compound  symmetry  case  experimental value  functional  remark  result
Mn₂Fe₅Ni  Imm2  -  -  MEAM (force field)  -  arithmetic mean of the Voigt and Reuss shear moduli 43.83 GPa; VRH-averaged elastic modulus E 120.8 GPa; νH 0.378; vL (polycrystal) 5.329 km s⁻¹; vt (polycrystal) 2.364 km s⁻¹; Debye temperature (elastic) 348.4 K
WSn₂  Fddd  -  -  SevenNet-0 (machine-learned potential)  -  arithmetic mean of the Voigt and Reuss shear moduli 29.85 GPa; VRH-averaged elastic modulus E 82.89 GPa; νH 0.388; vL (polycrystal) 3.874 km s⁻¹; vt (polycrystal) 1.656 km s⁻¹; Debye temperature (elastic) 200.6 K
InAl₄P₄As  I4̄  -  -  MACE-MPA-0 (machine-learned potential)  -  arithmetic mean of the Voigt and Reuss shear moduli 41.29 GPa; VRH-averaged elastic modulus E 107.4 GPa; stiffness matrix element C11 134.3 GPa; stiffness matrix element C12 61.22 GPa; stiffness matrix element C13 72.71 GPa; stiffness matrix element C33 128.0 GPa
V₂GaB  P6₃/mmc  -  -  MACE-MPA-0 (machine-learned potential)  -  arithmetic mean of the Voigt and Reuss shear moduli 79.66 GPa; VRH-averaged elastic modulus E 205.7 GPa; stiffness matrix element C11 241.9 GPa; stiffness matrix element C12 103.6 GPa; stiffness matrix element C13 135.4 GPa; stiffness matrix element C33 250.6 GPa
B3AlP3As  Pmm2  -  -  GFN1-xTB (tight binding)  -  arithmetic mean of the Voigt and Reuss shear moduli 75.09 GPa; VRH-averaged elastic modulus E 188.2 GPa; νH 0.253; empirical-model Hv 11.34 GPa; vL (polycrystal) 8.295 km s⁻¹
LuI3O9  P21/c  -  -  r²SCAN  -  arithmetic mean of the Voigt and Reuss shear moduli 25.55 GPa; VRH-averaged elastic modulus E 58.37 GPa; νH 0.142; vL (polycrystal) 3.229 km s⁻¹; vt (polycrystal) 2.085 km s⁻¹
MgSe2  C2/c  -  -  PET-OMAD-S (machine-learned potential)  -  arithmetic mean of the Voigt and Reuss shear moduli 17.48 GPa; VRH-averaged elastic modulus E 46.36 GPa; νH 0.326; vL (polycrystal) 4.010 km s⁻¹; vt (polycrystal) 2.038 km s⁻¹; Debye temperature (elastic) 235.9 K
Ta₄Nb₄Mo  I4/mmm  -  -  PET-OMat-S (machine-learned potential)  -  arithmetic mean of the Voigt and Reuss shear moduli 20.37 GPa; VRH-averaged elastic modulus E 58.92 GPa; stiffness matrix element C11 248.8 GPa; stiffness matrix element C12 150.2 GPa; stiffness matrix element C13 150.6 GPa; stiffness matrix element C33 251.5 GPa
FeCo₃Au₃  R3m  -  -  EAM (force field)  -  arithmetic mean of the Voigt and Reuss shear moduli 47.33 GPa; VRH-averaged elastic modulus E 129.7 GPa; stiffness matrix element C11 250.0 GPa; stiffness matrix element C12 138.3 GPa; stiffness matrix element C13 119.4 GPa; stiffness matrix element C33 251.3 GPa
Ti2Sn  P63/mmc  -  -  HSE  -  arithmetic mean of the Voigt and Reuss shear moduli 72.78 GPa; VRH-averaged elastic modulus E 183.7 GPa; stiffness matrix element C11 240.1 GPa; stiffness matrix element C12 107.0 GPa; stiffness matrix element C13 47.15 GPa; stiffness matrix element C33 276.4 GPa
TaCo  P4/mmm  -  -  SevenNet-l3i5 (machine-learned potential)  doubtful: it relaxed to a cell whose proportions differ from the given one's by over 8%  arithmetic mean of the Voigt and Reuss shear moduli 27.70 GPa; VRH-averaged elastic modulus E 79.81 GPa; stiffness matrix element C11 230.9 GPa; stiffness matrix element C12 222.0 GPa; stiffness matrix element C13 202.9 GPa; stiffness matrix element C33 312.1 GPa
Na₂InAlS₄  I4̄  on the lattice of Na2InAlSe4  -  PET-OMat-S (machine-learned potential)  -  arithmetic mean of the Voigt and Reuss shear moduli 13.81 GPa; VRH-averaged elastic modulus E 32.76 GPa; stiffness matrix element C11 37.75 GPa; stiffness matrix element C12 3.80 GPa; stiffness matrix element C13 12.70 GPa; stiffness matrix element C33 23.44 GPa
V₅CrFe₄  P4/mmm  -  -  SevenNet-l3i5 (machine-learned potential)  -  arithmetic mean of the Voigt and Reuss shear moduli 37.55 GPa; VRH-averaged elastic modulus E 106.9 GPa; stiffness matrix element C11 298.8 GPa; stiffness matrix element C12 189.3 GPa; stiffness matrix element C13 196.3 GPa; stiffness matrix element C33 335.1 GPa
FeCoAl₂  I4₁/amd  -  -  MACE-MPA-0 (machine-learned potential)  -  arithmetic mean of the Voigt and Reuss shear moduli 115.9 GPa; VRH-averaged elastic modulus E 284.5 GPa; ω_max(Γ) of the simulation cell 367.1 cm⁻¹; E − E(P4/mmm order, 33% unlike pairs) -3.568 meV per atom; νH 0.227; vL (polycrystal) 7.368 km s⁻¹
Mg₂ScAu₂Ga₂  R3̄m  -  -  PET-OMat-S (machine-learned potential)  -  arithmetic mean of the Voigt and Reuss shear moduli 38.10 GPa; VRH-averaged elastic modulus E 98.23 GPa; stiffness matrix element C11 154.2 GPa; stiffness matrix element C12 70.81 GPa; stiffness matrix element C13 44.75 GPa; stiffness matrix element C33 97.66 GPa
Nb₄InSnC₂  P6̄m2  -  -  PET-OMAD-S (machine-learned potential)  -  arithmetic mean of the Voigt and Reuss shear moduli 79.92 GPa; VRH-averaged elastic modulus E 204.1 GPa; stiffness matrix element C11 247.8 GPa; stiffness matrix element C12 87.45 GPa; stiffness matrix element C13 117.2 GPa; stiffness matrix element C33 234.3 GPa
C₁₀H₂F₄O₂Te  P1̄  -  -  rVV10  -  arithmetic mean of the Voigt and Reuss shear moduli 5.19 GPa; VRH-averaged elastic modulus E 14.03 GPa; νH 0.351
Mg₂CdZnTe₄  Pm  -  -  SevenNet-l3i5 (machine-learned potential)  -  arithmetic mean of the Voigt and Reuss shear moduli 13.22 GPa; VRH-averaged elastic modulus E 35.25 GPa; νH 0.334; vL (polycrystal) 3.417 km s⁻¹; vt (polycrystal) 1.707 km s⁻¹; Debye temperature (elastic) 176.5 K
YV₂Al₄  I4/mmm  -  -  MACE-MPA-0 (machine-learned potential)  -  arithmetic mean of the Voigt and Reuss shear moduli 69.08 GPa; VRH-averaged elastic modulus E 169.5 GPa; stiffness matrix element C11 178.7 GPa; stiffness matrix element C12 87.97 GPa; stiffness matrix element C13 47.67 GPa; stiffness matrix element C33 208.1 GPa
AlCo₂Cu₅  C2/m  -  -  EAM (force field)  -  arithmetic mean of the Voigt and Reuss shear moduli 34.75 GPa; VRH-averaged elastic modulus E 92.64 GPa; νH 0.333; vL (polycrystal) 4.197 km s⁻¹; vt (polycrystal) 2.101 km s⁻¹; Debye temperature (elastic) 304.8 K
HgZn₂S₂Se  P3m1  -  -  LDA  -  arithmetic mean of the Voigt and Reuss shear moduli 25.16 GPa; VRH-averaged elastic modulus E 67.59 GPa; stiffness matrix element C11 105.6 GPa; stiffness matrix element C12 49.66 GPa; stiffness matrix element C13 50.77 GPa; stiffness matrix element C33 137.0 GPa
Co₂PdPtNi₅  P1̄  P-1 order with 100% unlike pairs  -  PET-OMat-S (machine-learned potential)  -  arithmetic mean of the Voigt and Reuss shear moduli 86.17 GPa; VRH-averaged elastic modulus E 223.3 GPa; ω_max(Γ) of the simulation cell 268.1 cm⁻¹; relative energy vs. Cm ordering -0.494 meV per atom; νH 0.296; vL (polycrystal) 5.192 km s⁻¹
Pt₅Ag  P6̄2m  -  -  EAM (force field)  -  arithmetic mean of the Voigt and Reuss shear moduli 60.92 GPa; VRH-averaged elastic modulus E 169.3 GPa; stiffness matrix element C11 377.6 GPa; stiffness matrix element C12 236.3 GPa; stiffness matrix element C13 187.3 GPa; stiffness matrix element C33 343.8 GPa
Au₂InSn  R3m  -  -  MACE-MPA-0 (machine-learned potential)  -  arithmetic mean of the Voigt and Reuss shear moduli 7.14 GPa; VRH-averaged elastic modulus E 20.49 GPa; relative energy vs. the Pmmn polymorph 63.12 meV per atom; νH 0.436; vL (polycrystal) 2.398 km s⁻¹; vt (polycrystal) 0.810 km s⁻¹
SiSe2  P-3m1  -  -  PET-MAD-S 1.6+D3(BJ) (machine-learned potential)  -  arithmetic mean of the Voigt and Reuss shear moduli 25.32 GPa; VRH-averaged elastic modulus E 62.85 GPa; relative energy vs. the I4̄2d polymorph 107.9 meV per atom; νH 0.241
V₃Pb  Cmcm  -  -  PET-OMAD-S (machine-learned potential)  -  arithmetic mean of the Voigt and Reuss shear moduli 62.33 GPa; VRH-averaged elastic modulus E 160.2 GPa; νH 0.285; vL (polycrystal) 4.652 km s⁻¹; vt (polycrystal) 2.551 km s⁻¹; Debye temperature (elastic) 338.8 K
Cu₄Hg₂SiGeS₈  Amm2  -  -  SevenNet-l3i5 (machine-learned potential)  -  arithmetic mean of the Voigt and Reuss shear moduli 23.88 GPa; VRH-averaged elastic modulus E 64.21 GPa; νH 0.344; vL (polycrystal) 4.387 km s⁻¹; vt (polycrystal) 2.138 km s⁻¹; Debye temperature (elastic) 262.9 K
SnO₂  C2/m  -  SnO2 (P42/mnm): shear modulus 101 GPa (single crystal, Voigt-Reuss-Hill average of ultrasonic elastic constants), Young's modulus 263 GPa (298 K), Poisson's ratio 0.29 (298 K), transverse speed of sound 3.81 km/s; SnO2 (cassiterite, P42/mnm): longitudinal speed of sound 6.95 km/s (mean value for mineral)  GGA-PBEsol  -  arithmetic mean of the Voigt and Reuss shear moduli 51.79 GPa; VRH-averaged elastic modulus E 136.5 GPa; νH 0.318; vL (polycrystal) 5.470 km s⁻¹; vt (polycrystal) 2.826 km s⁻¹
UAsS  P4/nmm  -  -  r²SCAN  doubtful  arithmetic mean of the Voigt and Reuss shear moduli 56.98 GPa; VRH-averaged elastic modulus E 140.1 GPa; stiffness matrix element C11 160.3 GPa; stiffness matrix element C12 74.09 GPa; stiffness matrix element C13 40.70 GPa; stiffness matrix element C33 149.7 GPa
Sr₅CaO₆  C2/m  -  -  MACE-MPA-0 (machine-learned potential)  -  arithmetic mean of the Voigt and Reuss shear moduli 58.31 GPa; VRH-averaged elastic modulus E 143.2 GPa; νH 0.228; vL (polycrystal) 5.950 km s⁻¹; vt (polycrystal) 3.531 km s⁻¹; Debye temperature (elastic) 452.9 K
RhCo5  P-62m  -  -  PET-OMat-S (machine-learned potential)  -  arithmetic mean of the Voigt and Reuss shear moduli 88.15 GPa; VRH-averaged elastic modulus E 220.4 GPa; stiffness matrix element C11 269.1 GPa; stiffness matrix element C12 98.45 GPa; stiffness matrix element C13 72.81 GPa; stiffness matrix element C33 296.5 GPa
SrTl₂P₂  P6₃/mmc  -  -  PET-OMAD-S+D3(BJ) (machine-learned potential)  -  arithmetic mean of the Voigt and Reuss shear moduli 19.32 GPa; VRH-averaged elastic modulus E 51.44 GPa; stiffness matrix element C11 92.37 GPa; stiffness matrix element C12 30.80 GPa; stiffness matrix element C13 30.65 GPa; stiffness matrix element C33 87.70 GPa